Computed values

With r2SCAN meta-GGA, we obtain for Ca₃Ni₄Sn₄ [I4̄3m] a formation energy of -0.46 eV per atom.

Calculations on Ti₃Si [P6₃/mmc] with r2SCAN meta-GGA yield a formation energy of -0.48 eV per atom.

Calculations on Y₃InO₆ [R3̄] with HSE06 hybrid DFT yield a formation energy of -3.19 eV per atom.

Calculations on Zr₃₉C₂₆H [R3] (no spin) with r2SCAN meta-GGA yield a formation energy of -0.85 eV per atom.

With r²SCAN+rVV10, we obtain for K2MgF4 [I4/mmm] a formation energy of -3.44 eV per atom.

With r²SCANh, we obtain for LuBi17Sc6O36 [P1] a formation energy of -1.95 eV per atom.

As measured, Pd2Ga (Pnma) has a formation enthalpy of -193 kJ/mol, or -0.667 eV per atom (give or take 0.021, by high-temperature direct synthesis calorimetry). With r2SCAN meta-GGA, we obtain for Pd₂Ga [Pnma] a formation energy of -0.65 eV per atom.

With r2SCAN meta-GGA, we obtain for Rh₂HfSi [Cmcm] a formation energy of -1.04 eV per atom.

Calculations on Zn₂SnSiAs₄ [I4̄] with r2SCAN meta-GGA yield a formation energy of -0.26 eV per atom.

Calculations on YAu2Si2 [I4/mmm] with r2SCAN meta-GGA yield a formation energy of -0.60 eV per atom.

With rev-vdW-DF2, we obtain for ikunolite (Bi₄S₃) [R3̄m] a formation energy of -0.27 eV per atom.

With r2SCAN meta-GGA, we obtain for TiNb₂B₄ [Immm] a formation energy of -0.95 eV per atom.

Calculations on KBiP₂S₆ [P2₁] with r2SCAN meta-GGA yield a formation energy of -0.63 eV per atom.

Calculations on ScIr₃B [Pm3̄m] with r2SCAN meta-GGA yield a formation energy of -0.70 eV per atom.

Calculations on PbMg7Al8O8N8 [P1] with HSE06 hybrid DFT yield a formation energy of -1.93 eV per atom.

With r2SCAN meta-GGA, we obtain for La₃Ni₂Zn [P2₁/c] a formation energy of -0.27 eV per atom.